First-principles data

Crystal	Space group	Theory	Calculated band gap [eV]	lab value
α-cristobalite GeO2	P41212	rev-vdW-DF2	3.0	GeO2 (rutile, P42/mnm): band gap 4.68 eV (10 K, optical absorption)